Pt3NiAl4 (R3), +1% biaxial strain in the (0001) plane, other dimensions held
functional: DFT-PBEsol
lowest ω_opt(Γ) (< 0 if imaginary): 92.99 cm⁻¹

orthorhombic CdSnZn₂O₄ (Imm2)
functional: PBE+D3(BJ)
a: 5.659 angstrom
cell length b: 5.708 angstrom
cell parameter along the c axis: 7.805 angstrom
density: 5.611 g/cm³
average nearest-neighbor distance ⟨dNN⟩: 2.070 angstrom
min. O–1NN distance: 2.009 angstrom

monoclinic Ti₄PtSi₃ (Pm)
functional: DFT-PBE
DOS within ~0.2 eV of EF: 0.801 states/eV per atom

anti-CdCl2-type cesium oxide, +2% biaxial strain in the (0001) plane
functional: PET-OMat-S (machine-learned potential)
atomic volume: 37.8 A^3/atom
measured: unstrained Cs2O (R-3m): volume = 33.10 Å³/atom (diffraction)

rhombohedral Zn₂SnGeO₆ (R3), +1.5% uniaxial strain along [0001]
functional: PBEsol+D3(BJ)
calculated VBM–CBM gap: 1.31 eV

cubic Rb₂AuInBr₆ (Fm3̄m)
functional: HSEsol
calculated VBM–CBM gap: 0.00 eV

monoclinic ZrHf₅C₆ (C2/m)
functional: DFT-PBEsol
remark: doubtful: it includes the strain energy of another functional's geometry
formation energy: -0.99 eV atom⁻¹

trigonal ScInN₂ (P3m1)
functional: RPBE
formation energy: -0.64 eV atom⁻¹

orthorhombic IrCo₅ (Amm2)
functional: DFT-PBE
spin polarization ratio near the Fermi energy: -27.76 %
highest spin moment of any atom: 1.766 μB

Sn3Ge3N8 (R3), -1.6% biaxial strain in the (0001) plane
functional: PET-OMat-S (machine-learned potential)
atomic volume: 13.3 A^3/atom

Ti (Im-3m)
functional: DFT-PBE
remark: doubtful: the cell is unstable against strain in DFT
elastic constant C11: 92.26 GPa
elastic constant C12: 113.7 GPa
elastic constant C44: 40.68 GPa

orthorhombic Au₄CuIn₂Sn (Pmm2)
functional: DFT-r2SCAN
calculated VBM–CBM gap: 0.00 eV

Ni2Cu3 (C2/m)
functional: PET-OMat-S (machine-learned potential)
atomic volume: 11.3 A^3/atom

rhombohedral Nb₂Si₃C₅ (R3m)
functional: MACE-MPA-0 (machine-learned potential)
formation energy: -0.08 eV atom⁻¹

orthorhombic Pb₂SnTiO₆ (Pmm2)
functional: PBEsol+U
CBM effective mass: 0.52 m_0

orthorhombic PtNiSi₂ (Pmc2₁), +2% biaxial strain in the (010) plane
functional: PET-OMat-S (machine-learned potential)
atomic volume: 14.0 A^3/atom

HfTiV2O8 (C222), on the lattice of HfTiZr2O8
functional: DFT-PBEsol
highest spin moment of any atom: 0.868 μB

PdPtSn2 (Pmn21), +3% shear strain between [010] and [100]
functional: PET-OMat-S (machine-learned potential)
strain energy: 3.581 meV atom⁻¹
shear component of the stress tensor: 1.917 GPa

rhombohedral MgNiTi₂O₆ (R3)
functional: DFT-PBEsol
magnetic moment per atom: 0.20 μ_B/atom

tetragonal BaCaLuAsO₆ (P4₂/mmc), +2% biaxial strain in the (001) plane
functional: HSE06@PBE
calculated VBM–CBM gap: 4.53 eV

monoclinic Ga₄PAsSb₂ (Pm)
functional: DFT-PBE
formation energy: -0.24 eV atom⁻¹

La2CdSnO6 (P4/mmm)
functional: MACE-MPA-0 (machine-learned potential)
remark: without LO-TO splitting
highest Γ-point phonon frequency: 747 cm⁻¹

TaNb3Co8 (P-4m2), -2% biaxial strain in the (001) plane
functional: DFT-PBE
atomic volume: 12.5 A^3/atom

SbAsF6 (Pm), +5.4% shear strain between [100] and [010]
functional: PBE+D3(BJ)
average nearest-neighbor distance ⟨dNN⟩: 1.879 angstrom
min. F–1NN distance: 1.784 angstrom

PbGe (P63mc)
functional: DFT-PBE
elastic constant C33: 71.88 GPa
elastic constant C44: 16.12 GPa
Poisson's ratio (Voigt–Reuss–Hill average): 0.282
polycrystalline longitudinal elastic wave velocity vl: 2.995 km/s
vt (polycrystal): 1.651 km/s
Debye characteristic temperature from elastic data: 170.0 K

trigonal Y₃Sc₂AlN₆ (P3m1)
functional: DFT-PBE
formation energy: -1.59 eV atom⁻¹

C2Si (P3m1)
functional: GW (G₀W₀@PBE)
calculated direct band gap: 3.992 eV

orthorhombic Cd₄SeTe₃ (Pmm2)
functional: DFT-PBEsol
E − E(Pm): -5.35 meV atom⁻¹

tetragonal AuMnSb (I4̄m2), on the lattice of CuMnSb
functional: DFT (LDA)
magnetic moment per atom: 0.00 μ_B/atom

hexagonal Hf₃Ti₂Ga₃ (P6₃/mcm)
functional: BLYP
DOS within ~0.4 eV of EF: 0.879 states/eV per atom
spin polarization ratio near the Fermi energy: -4.30 %
highest spin moment of any atom: 0.251 μB

NiAs-type chromium monotelluride, spins alternating (0001) planes
functional: DFT-PBE
remark: doubtful
DOS within ~0.4 eV of EF: 0.987 states/eV per atom

cubic CdCuGa₄O₈ (F4̄3m)
functional: MACE-MPA-0 (machine-learned potential)
polycrystalline longitudinal elastic wave velocity vl: 5.919 km/s
vt (polycrystal): 2.863 km/s
Debye characteristic temperature from elastic data: 425.9 K